Computed values

## MgCd3O4 (Cmmm)
HSE06 hybrid DFT results
calculated band-gap energy: 1.3 eV

## Cd₄Te₂SeS (No. 160)
HSE06 hybrid DFT results
calculated band-gap energy: 1.0 eV

## Tb₄As₂Se₃ (No. 8)
HSE06 hybrid DFT results
remark: 4f levels left out
calculated band-gap energy: 0.6 eV

## WMoTeSe₃ (No. 156)
HSE06 hybrid DFT results
calculated band-gap energy: 1.2 eV

## Cd₂P₅ (No. 216)
HSE06 hybrid DFT results
calculated band-gap energy: 1.4 eV

## ZnBeS₂ (No. 160)
r2SCANh results
calculated band-gap energy: 3.9 eV

## Ca₅Ir₂ICl (No. 140)
r2SCAN meta-GGA results
calculated band-gap energy: 0.0 eV

## CaTh4(AsO4)6 (P1)
r2SCAN meta-GGA results
calculated band-gap energy: 4.9 eV

## CaPtO₃ (No. 148)
r2SCAN meta-GGA results
calculated band-gap energy: 2.1 eV

## dolomite-type SrSn(BO₃)₂
HSE06 hybrid DFT results
calculated band-gap energy: 5.8 eV

## Li₂MgSn₆B₁₆N₁₆Se₁₄ (No. 143)
HSE06 hybrid DFT results
calculated band-gap energy: 1.5 eV

## Ti₄S₉ (No. 166)
HSE06 hybrid DFT results
calculated band-gap energy: 0.0 eV

## NaZr₃Nb₆N₆S₆ (No. 162)
r2SCAN meta-GGA results
calculated band-gap energy: 0.0 eV

## P-Cu₂WS₄
r2SCAN meta-GGA results
calculated band-gap energy: 1.6 eV
expt.: Cu2WS4 (I-42m): band gap 2.1 eV (powder, diffuse reflectance)

## Cs₂Rb₂Ge₄Ta₂O₁₅ (No. 5)
r2SCAN meta-GGA results
calculated band-gap energy: 3.9 eV

## TiV₂C₂ (No. 164)
r2SCAN meta-GGA results
calculated band-gap energy: 0.0 eV

## YV₇S₁₄ (No. 147)
HSE06 hybrid DFT results
calculated band-gap energy: 1.1 eV

## RbYHf2O6 (P21/c)
HSE06 hybrid DFT results
calculated band-gap energy: 5.7 eV

## Ca₃V₁₂O₂₉(BO₃) (No. 1)
HSE06 hybrid DFT results
calculated band-gap energy: 1.9 eV

## Ba₁₂H₅I₁₂F₇ (No. 16)
HSE06 hybrid DFT results
calculated band-gap energy: 4.7 eV

## Hg2SO3F4 (P21/c)
HSE06+D3 results
calculated band-gap energy: 3.2 eV

## Ca5Al4Ge4V2O24 (C2), no spin
HSE06 hybrid DFT results
calculated band-gap energy: 4.2 eV

## KHTe₂O₆F₂ (No. 2)
HSE06 hybrid DFT results
calculated band-gap energy: 4.5 eV

## Sc₃Ge₂Te (No. 59)
r2SCAN+rVV10 results
calculated band-gap energy: 0.0 eV

## high-temperature hexagonal BaAl₂O₄
DD-r2SCANH with spin-orbit coupling results
calculated band-gap energy: 7.4 eV
expt.: BaAl2O4 (P63): optical gap 6.5 eV (roughly, at 10 K, by ultraviolet excitation spectroscopy, on a powder)

## Rb₃Rh₂I₉ (No. 194), start: r²SCAN
GW (G0W0@r2SCAN) results
calculated band-gap energy: 2.4 eV

## Si₄N₅ (No. 12)
r2SCAN meta-GGA results
calculated band-gap energy: 3.2 eV

## CdZn₃P₈ (No. 5)
r2SCAN+rVV10 results
calculated band-gap energy: 1.4 eV

## Ba₁₈Y₁₁IrMo₆O₅₄ (No. 2)
HSE06 hybrid DFT results
calculated band-gap energy: 1.0 eV

## AgCd₂GaTe₄ (No. 121)
HSE06 hybrid DFT results
calculated band-gap energy: 1.4 eV

## Ta₄W₂Re₂O₂₃ (No. 155)
r2SCAN+rVV10 results
calculated band-gap energy: 1.6 eV

## Tl₂ThBr₆ (No. 14)
HSE06 hybrid DFT results
calculated band-gap energy: 4.5 eV